DFT results

PBEsol run on Hf2PbBaO6 (#25) (remark: doubtful) finished: average nearest-neighbour interatomic distance = 2.180 Å, unit-cell parameter b = 8.266 Å, average nearest-neighbor distance at the 6-coordinate Hf site = 2.074 Å
PBEsol run on YTiGe (P4/nmm), +2.4% biaxial strain in the (001) plane, other dimensions held finished: calculated electronic band gap = 0.00 eV
TPSS run on rock-salt ScN, +1.5% uniaxial strain along [001], other dimensions held finished: calculated electronic band gap = 0.00 eV [expt.: unstrained ScN (Fm-3m): band gap 0.9 eV]
Stillinger-Weber (force field) run on ZnHgSSe (#156), -1.5% biaxial strain in the (0001) plane finished: volume per atom = 23.4 Å3/atom
LDA run on CoPtPdRu (Pmmm) (remark: doubtful: it includes the strain energy of another functional's geometry) finished: heat of formation = 0.22 eV per atom
MACE-MPA-0 (machine-learned potential) run on InSc6YN8 (#25), +0.75% biaxial strain in the (001) plane finished: volume per atom = 12.2 Å3/atom
SevenNet-0+D3(BJ) (machine-learned potential) run on hexagonal CdSe finished: volume per atom = 28.8 Å3/atom [expt.: volume 28.05 Å³/atom (diffraction)]
PBEsol run on NaSi (#15), +0.8% biaxial strain in the (001) plane finished: hole eff. mass (directional harmonic avg.) = 0.649 mₑ, strain energy = -0.038 meV per atom, average in-plane normal stress (+ tensile, − compressive) = 0.179 GPa